When orthorhombic Ba<sub>3</sub>Ti<sub>2</sub>PbO<sub>9</sub> (Amm2, No. 38) (pressurized to 4 GPa) is calculated with GGA-PBEsol, the theoretical smallest direct gap is 1.786 eV.
We ran PBE0 on Cd2ZnTe3 (Imm2) (+1.5% uniaxial strain along [001], other dimensions held) and found that its theoretical smallest direct gap is 2.281 eV.
We ran HSEsol on rhombohedral Li<sub>7</sub>SbO<sub>6</sub> (R3, No. 146) and found that its theoretical smallest direct gap is 5.224 eV.
When cubic AlP (F-43m, No. 216) (using the AlAs cell parameters) is calculated with HSE06@PBE, the theoretical smallest direct gap is 2.876 eV. Experiment gives unstrained AlP (F-43m) a smallest direct gap of 3.62 eV (experimental value from Madelung's handbook).
When B1 AlN (pressurized to 6 GPa) is calculated with GW (G₀W₀@PBE), the theoretical smallest direct gap is 7.535 eV. Experimentally, AlN (F-43m) has a smallest direct gap of 5.93 eV (film, spectroscopic ellipsometry).
We ran PBE0 on tetragonal Ba<sub>2</sub>ZrSnO<sub>6</sub> (P4/mmm, No. 123) and found that its theoretical smallest direct gap is 6.043 eV. When BaZr0.5Sn0.5O3 (alloy, Pm-3m) is measured, the band gap is 4.2 eV (UV-vis diffuse reflectance at room temperature).
When rhombohedral InBN<sub>2</sub> (R-3m, No. 166) is calculated with GGA-PBE, the theoretical smallest direct gap is 0.747 eV.
When tetragonal BaTiO3 (P4mm) is calculated with PBE0, the theoretical smallest direct gap is 4.478 eV. Experimentally, it has a smallest direct gap of 3.13 eV (tetragonal, single crystal, 298 K, from k^2 extrapolation, optical absorption edge).
When orthorhombic ordered Ga<sub>0.5</sub>Al<sub>0.5</sub>N (Pmn2<sub>1</sub>, No. 31) (ε_[100] = +2.4%, uniaxial) is calculated with WC, the theoretical smallest direct gap is 2.726 eV.
We ran HSEsol on hexagonal TiSiO<sub>4</sub> (P-6m2, No. 187) and found that its theoretical smallest direct gap is 5.816 eV.
We ran HSE06 hybrid DFT on monoclinic MgTiO<sub>3</sub> (C2/m, No. 12) ((001)-plane biaxial strain: +3%) and found that its theoretical smallest direct gap is 4.670 eV. In experiments on unstrained MgTiO3 (geikielite, R-3), the band gap is 3.7 eV.
We ran GGA-PBEsol on orthorhombic Ge<sub>2</sub>ZrSiO<sub>6</sub> (Amm2, No. 38) and found that its theoretical smallest direct gap is 3.005 eV.
When hexagonal Li<sub>8</sub>SiO<sub>6</sub> (P6<sub>3</sub>cm, No. 185) (+1.5% shear, axes [11-20] and [1-100]) is calculated with GGA-PBEsol, the theoretical smallest direct gap is 4.547 eV.
We ran HSE06@PBE on hexagonal MoSSe (P6<sub>3</sub>mc, No. 186) (ε_[1-100] = -0.8%, uniaxial) and found that its theoretical smallest direct gap is 2.242 eV.
When zinc-blende AlAs (F-43m) is calculated with r2SCAN meta-GGA, the theoretical smallest direct gap is 2.617 eV. When it is measured, the smallest direct gap is 3.13 eV (Gamma-Gamma).
When ScInYGaN4 (P2/m) (-0.8% uniaxial strain along [100]) is calculated with revPBE, the theoretical smallest direct gap is 0.336 eV.